{"compound": "MgBa2AsP", "space_group": "Cmc21", "method": "r²SCAN", "ion-clamped dielectric constant (r²SCAN)": 7.73}
{"compound": "antimony(III) telluride (Sb2Te3)", "space_group": "C2/m", "system": "Br_i", "method": "the study of a defect (r2SCAN+rVV10, against HSE06's band edges)", "defect formation energy (DFE) with EF at the center of the band gap, under defect-favoring growth conditions [eV]": 1.55, "formation energy of the interstitial with the Fermi level at midgap, referenced to the pure element [eV]": 0.47}
{"compound": "alpha-magnesium silver antimonide", "method": "r2SCANh", "net spin moment [μB per atom]": 0.0}
{"compound": "PmCu3", "space_group": "P63/mmc", "method": "r²SCAN", "ρ [g/cm3]": 7.96, "energy above the convex hull of competing phases [meV/atom]": 79, "density of states at the Fermi energy [per eV per atom]": 0.58}
{"compound": "WMo7F48", "space_group": "Im-3m", "system": "(310) surface", "method": "r2SCAN+rVV10", "E_surf [J m⁻²]": 0.0}
{"compound": "Ti2Sn3O10", "space_group": "P-421m", "method": "HSE06", "calculated bandgap energy [eV]": 3.5}
{"compound": "olivine-type ScLiSiO4", "method": "an optimally tuned hybrid (PBE-based)", "offset of the lowest direct gap above the band gap, calculated with the optimally tuned hybrid [eV]": 0.00, "tuned fraction of short-range exact exchange [%]": 34.8, "spread Ω of the Wannier function used in the optimal tuning [Å²]": 0.92}
{"compound": "In4Sr9H", "space_group": "I4/m", "method": "r2SCAN+rVV10", "ρ [g/cm3]": 4.14, "energy above the convex hull of competing phases [meV/atom]": 8, "energy of cohesion [eV/atom]": 2.61, "density of states at the Fermi energy [per eV per atom]": 0.99}
{"compound": "SrY2O4", "space_group": "Pnma", "experiment": "linear thermal expansion coefficient = 10.9 10⁻⁶/K (300 to 1273 K, high-temperature powder XRD)", "method": "r2SCAN, quasi-harmonic to first order", "average linear CTE at room temperature (r2SCAN) [10⁻⁶/K]": 10.3, "mean αL (r²SCAN, 300–1000 K) [10⁻⁶/K]": 11.3, "average Grüneisen parameter at room temperature (r2SCAN)": 1.52, "thermal pressure coefficient αK_T at room temperature calculated with r²SCAN [MPa/K]": 3.59}
{"compound": "GeCN3H6I3", "space_group": "P21/c", "method": "r2SCAN+rVV10", "ρ [g/cm3]": 3.37, "energy above the convex hull of competing phases [meV/atom]": 30, "energy of cohesion [eV/atom]": 3.54}
{"compound": "TcLi3N3", "space_group": "P21/c", "method": "r²SCAN", "net spin moment [μB per atom]": 0.0}
{"compound": "NaAsTeO6", "space_group": "P-31c", "method": "the study of doping limits (r2SCAN, against HSE06's band edges)", "p-type pinning level E_pin − E_VBM [eV]": 2.16}